Calculated properties

According to DFT (r2SCAN), Mo2Co3Si Laves phase has a G_VRH of 162.1 GPa, a Young's modulus (Voigt–Reuss–Hill average) of 409.5 GPa, a C11 of 519.5 GPa, a C12 of 150.7 GPa, a C13 of 177.6 GPa and a C33 of 543.2 GPa.
According to DFT (PBEsol), CoPtAl6 in R3m, No. 160 has a volume of 15.0 A^3/atom.
According to PET-MAD-S 1.6 (machine-learned potential), ordered Sn0.0625Ge0.875Si0.0625 in R3m, No. 160 has a volume of 23.5 A^3/atom.
According to SG4, C4Se6 in P21/c, No. 14 (at a pressure of 1 GPa) (remark: doubtful) has a harmonic average of the effective mass of holes over crystal directions of 1.809 mₑ.
According to HISS+SOC, ordered ScP0.5Sb0.5 in P63/mmc, No. 194 has a DOS within ~0.2 eV of EF of 0.136 states/eV per atom.
At the hybrid DFT (HSE06) level, CsAcTe2 in P63/mmc, No. 194 shows an a-axis lattice constant of 4.889 angstrom, a c-axis length of 17.90 angstrom, a ρ of 5.512 g/cm^3 and an average nearest-neighbor distance of 3.485 angstrom.
According to HSEsol, Ni5In3 in Cmmm, No. 65 has a calculated electronic band gap of 0.00 eV.
At the TASK level, kotulskite (PdTe) in P63/mmc, No. 194 shows a DOS within ~0.2 eV of EF of 0.484 states/eV per atom and a Fermi velocity averaged over the Fermi surface of 6.127 10⁵ m/s.
According to MACE-MPA-0 (machine-learned potential), PtLi7 in Fm-3m has a volume of 15.9 A^3/atom.
According to DFT (r2SCAN), AlInBi4Se8 in P2/m (+1% uniaxial strain along [100]) has an a-axis lattice constant of 7.649 angstrom, a b lattice parameter of 3.849 angstrom, a c-axis length of 13.15 angstrom, a ρ of 6.908 g/cm^3, an average nearest-neighbor distance of 2.711 angstrom and a minimum first-shell coordination distance d_min of In of 2.750 angstrom.
At the DFT (PBEsol) level, Nb5Pb in Cmmm, No. 65 (+1% (010) biaxial strain) shows a DOS within ~0.2 eV of EF of 0.847 states/eV per atom, an E(ε) − E(0) of 2.769 meV/atom and an average in-plane stress (tensile positive) of 2.281 GPa.
According to r2SCAN-L, HfSn2 in Cmcm, No. 63 (sheared by +4.5% between the [001] and [010] axes) has a calculated electronic band gap of 0.00 eV.
According to hybrid DFT (HSE06), Zr3PdNiCuAl3 in P-6, No. 174 (+0.75% (11-20) biaxial strain) has a volume of 16.8 A^3/atom.
According to hybrid DFT (HSE06), AgH2OCl in Pmma, No. 51 (-1% (001) biaxial strain) has a calculated electronic band gap of 2.95 eV.
According to MVS, YB6 in Pm-3m, No. 221 (-1% (110) biaxial strain) has a DOS within ~0.2 eV of EF of 0.114 states/eV per atom.
At the DFT (PBEsol) level, PtCu5 in Cmmm, No. 65 (at a pressure of 5 GPa) shows a Debye temperature (elastic) of 355.6 K.
In the lab, Ca2IrO4 (P-62m) shows a volume of 11.70 Å³/atom (diffraction). At the MACE-MPA-0 (machine-learned potential) level, Ca2IrO4 in I4/mmm, No. 139 shows a volume of 13.1 A^3/atom.
At the DFT (PBEsol) level, ordered Zr0.2Ti0.8N in I4/mmm, No. 139 shows a calculated electronic band gap of 0.00 eV.
At the r2SCAN+D3(BJ) level, GaSH in Amm2, No. 38 shows a volume of 18.9 A^3/atom.
According to DFT (PBEsol), Ag2NiGeSe4 in I-4, No. 82 (ferromagnetic (110) sheets with alternating magnetization) has a ρ of 5.997 g/cm^3 and an average nearest-neighbor distance of 2.374 angstrom.
According to DFT (PBEsol), Ag2CuAl4 in R3m (-3% biaxial strain in the (0001) plane, other dimensions held) has an E(ε) − E(0) of 21.60 meV/atom and an average in-plane stress (tensile positive) of -8.038 GPa.
According to DFT-LDA, ZrPt4S7Se3 in P3m1, No. 156 (-0.8% (0001) biaxial strain) (remark: doubtful: the gap is so narrow that the bands may be crossed or inverted) has a calculated electronic band gap of 0.13 eV.
At the hybrid DFT (HSE06) level, SnReS2Se2 in C2/m (remark: doubtful: it includes the strain energy of another functional's geometry) shows a formation energy per atom of -0.29 eV/atom.
At the EAM (force field) level, AgPtCuAl5 in P4mm, No. 99 (under uniaxial strain of +1.5% in the [001] direction) (remark: doubtful: it relaxed to a cell whose proportions differ from the given one's by over 8%) shows a volume of 15.8 A^3/atom.